crystal; symmetry; case; experimental value; theory; remark; result
Sn₂TaNbO₇; Cm; uniaxial strain ε = +3% along [001]; -; mBEEF; -; theoretical direct gap Eg,dir 2.117 eV
MgLu₂O₄; Fd-3m; -; -; hybrid DFT (HSE06); -; theoretical direct gap Eg,dir 5.434 eV
In₂Al₂NP₃; Pmm2; -; -; WC; doubtful: the gap is so narrow that the bands may be crossed or inverted; theoretical direct gap Eg,dir 0.213 eV
ordered Ga₀.₂Al₀.₈N; Imm2; -; -; SCAN; -; theoretical direct gap Eg,dir 3.763 eV
ZrSSe; P3m1; +3% biaxial strain parallel to (0001); -; HSE06+D3(BJ); -; theoretical direct gap Eg,dir 1.915 eV
wurtzite-derived Mg₂PN₃; -; -; -; WC; -; theoretical direct gap Eg,dir 4.354 eV
ordered Sc₀.₇₅Ga₀.₂₅N; I4/mmm; P = 5 GPa; -; hybrid DFT (HSE06); -; theoretical direct gap Eg,dir 1.597 eV
cubic perovskite CsYbCl3; Pm-3m; +2.4% uniaxial strain along [110]; -; DFT (PBEsol); "doubtful; 4f levels left out"; theoretical direct gap Eg,dir 5.459 eV
Cs₂Ag₂SeTe; P4mm; -; -; SCAN0; -; theoretical direct gap Eg,dir 2.581 eV
Ba₃Lu₄O₉; R3; uniaxial strain ε = +1.5% along [1-100]; unstrained Ba3Lu4O9 (R3): band gap 5.64 eV (powder, diffuse reflectance); hybrid DFT (HSE06); -; theoretical direct gap Eg,dir 4.961 eV
TeAsBr; P63mc; -; -; DD-r2SCANH; -; theoretical direct gap Eg,dir 1.585 eV
GaAlN2; R-3m; at 1.5 GPa; -; DFT (r2SCAN); -; theoretical direct gap Eg,dir 3.598 eV
Sr₂AlBiO₆; I4/m; -; -; DFT (PBEsol); -; theoretical direct gap Eg,dir 1.006 eV
TlAuI₂; C2/m; uniaxial strain ε = -0.5% along [001]; -; hybrid DFT (HSE06); -; theoretical direct gap Eg,dir 2.957 eV
2H-AuAlO2; P63/mmc; -; -; SG4; -; theoretical direct gap Eg,dir 1.709 eV
Cs₂SrCdBi₂; P-4m2; -; -; hybrid DFT (HSE06); -; "theoretical direct gap Eg,dir 0.733 eV; hole eff. mass (directional harmonic avg.) 0.532 m₀; isotropic shear modulus μ (Hill approximation) 8.55 GPa; Young's modulus (Voigt–Reuss–Hill average) 21.69 GPa; elastic constant C11 32.09 GPa; elastic constant C12 9.87 GPa"